First-principles data

Q: What does PBEsol+SOC give for MoInO4 [Cmmm]?
A: The magnetization M is 0.17 Bohr magnetons per atom.

Q: What does r²SCAN give for Ag2HgGeS3Te [Cm] (+1.5% biaxial strain in the (001) plane)?
A: The theoretical E_g^dir is 0.264 eV.

Task: estimate the r²SCAN result for ordered Hg0.2Cd0.8Se [I-4].
Answer: lowest zone-centre optic mode frequency (negative when imaginary) 33.74 1/cm

Q: What does r²SCAN give for In3Ga2Al2Sb7 [I-4m2]?
A: The orientationally averaged effective hole mass (harmonic average) is 0.086 m_0.

Q: What does PBEsol+D3(BJ) give for Ca3SeTe2 [P-3m1]?
A: The orientationally averaged effective hole mass (harmonic average) is 0.348 m_0.

Q: What does GGA-PBEsol give for Cd5ZnS4Se2 [Pmm2]?
A: The lowest zone-centre optic mode frequency (negative when imaginary) is 33.84 1/cm.

Task: estimate the r²SCAN result for Sc2Cu2S2TeSe [Cm].
Answer: volume 20.8 A^3/atom

Q: What does MACE-MPA-0 (machine-learned potential) give for intermetallic Ta8MnMo [P-1]?
A: The volume is 17.2 A^3/atom.

Task: estimate the MACE-MPA-0 (machine-learned potential) result for LaCu2BiO2Se2 [P4mm] (+1.5% biaxial strain in the (100) plane) (remark: without LO-TO splitting).
Answer: ω_max(Γ) 373 1/cm

Task: estimate the EAM (force field) result for intermetallic Fe3Al [Fm-3m].
Answer: lowest zone-centre optic mode frequency (negative when imaginary) 227.9 1/cm

Task: estimate the GGA-PBEsol result for mercury thallium tin bromide (HgTl2SnBr4) [C2/m] (remark: doubtful).
Answer: orientationally averaged effective hole mass (harmonic average) 0.444 m_0

Task: estimate the LDA result for Pb2CdO2ICl [Cm].
Answer: polycrystalline longitudinal sound velocity 2.525 km s⁻¹, polycrystalline shear wave velocity 1.360 km s⁻¹ and θ_D from elastic constants 160.3 K

Task: estimate the GGA-PBEsol result for scandium cobalt boride (ScCo2B2) [Fddd] (remark: doubtful: it relaxed to a cell whose proportions differ from the given one's by over 8%).
Answer: N(E) within ~0.2 eV of E_F 0.569 states/eV per atom

Task: estimate the GGA-PBEsol result for YGe2TaO8 [I-4] (remark: doubtful).
Answer: orientationally averaged effective hole mass (harmonic average) 1.533 m_0

Q: What does GGA-PBEsol give for MgYPdRh [F-43m] (on the lattice of MgYPdAu)?
A: The theoretical electronic band gap is 0.00 eV.

Task: estimate the r²SCAN result for intermetallic Ca2Rh2Ag [Immm].
Answer: ρ_calc 6.228 g/cm³, mean nearest-neighbor separation 2.707 angstrom, lattice parameter a 4.591 angstrom, lattice constant b 5.304 angstrom, length of lattice vector c 8.626 angstrom and mean distance between the silver site and the 4 closest atoms 2.694 angstrom

Task: estimate the vdW-DF-cx result for intermetallic HfAl5 [Cmmm].
Answer: N(E) within ~0.2 eV of E_F 0.529 states/eV per atom

Q: What does PET-OMat-S (machine-learned potential) give for PtSiGe [Pmn21] (remark: without LO-TO splitting)?
A: The ω_max(Γ) is 384 1/cm.

Q: What does HSEsol give for ScZnSn [Cmcm]?
A: The theoretical electronic band gap is 0.00 eV.

Q: What does HSE06+BSE give for SrTiP2O8 [C2/m]?
A: The binding energy of the lowest Q = 0 exciton is 1.158 eV, the spectral position of the lowest-energy bright exciton is 3.402 eV and the n_BSE(589 nm) is 1.942.

Q: What does GGA-PBEsol give for α-V2O5 [Pmmn] (+1.5% biaxial strain in the (100) plane)?
A: The theoretical E_g^dir is 2.168 eV.
In the lab, unstrained V2O5 (Pmmn) shows a smallest direct gap of 2.3 eV (powder, diffuse reflectance).

Task: estimate the PET-MAD-S 1.6 (machine-learned potential) result for tantalum aluminum carbide (Ta3AlC2) [P63/mmc] (P = 4 GPa).
Answer: volume 12.9 A^3/atom
Experimentally, Ta3AlC2 (P63/mmc) at ambient pressure has a volume of 13.32 Å³/atom (293 K, diffraction).

Q: What does rVV10 give for Nb4AlC2As [P-6m2]?
A: The N(E) within ~0.2 eV of E_F is 0.381 states/eV per atom.

Q: What does HSE06 give for MoRu4Co [R3] (+1.6% biaxial strain in the (0001) plane, other dimensions held)?
A: The theoretical electronic band gap is 0.00 eV.

Task: estimate the AM05 result for Rb2GeClBr3 [Immm].
Answer: volume 35.4 A^3/atom

Q: What does r2SCAN+SOC give for Mo3Al [Immm]?
A: The volume is 15.4 A^3/atom.

Q: What does MS-PBEl give for Heusler FeCo2Ge (under uniaxial strain of +1.2% in the [110] direction)?
A: The magnetization M is 1.50 Bohr magnetons per atom.
As measured, unstrained FeCo2Ge (Fm-3m) has a saturation moment per atom of 1.42 μB (polycrystal, saturation magnetisation at 5 K).

Task: estimate the PET-MAD-S 1.6+D3(BJ) (machine-learned potential) result for lithium tantalum oxide (Li7TaO6) [R3] (under uniaxial strain of +1.2% in the [0001] direction).
Answer: volume 9.0 A^3/atom

Q: What does GGA-PBEsol give for ordered AlP0.5As0.5 [Pmc21] (remark: without LO-TO splitting)?
A: The ω_max(Γ) is 422 1/cm.

Q: What does r²SCAN give for Sn3S2Se [Immm] (on the lattice of Pb3S2Se)?
A: The mean nearest-neighbor separation is 2.987 angstrom and the mean distance between the tin site and the 6 closest atoms is 3.022 angstrom.

Task: estimate the r²SCAN result for LiCu2VSeS3 [Cm].
Answer: frequency of the highest optical mode at Γ in the computed cell 473.5 1/cm and LiCu2VSe4–LiCu2VS4 mixing energy (P-42m endmembers as reference) -1.931 meV atom⁻¹

Q: What does GGA-PBEsol give for intermetallic CrCo2Ni2 [C2/m] (remark: doubtful)?
A: The bulk modulus B_0 is 239 GPa.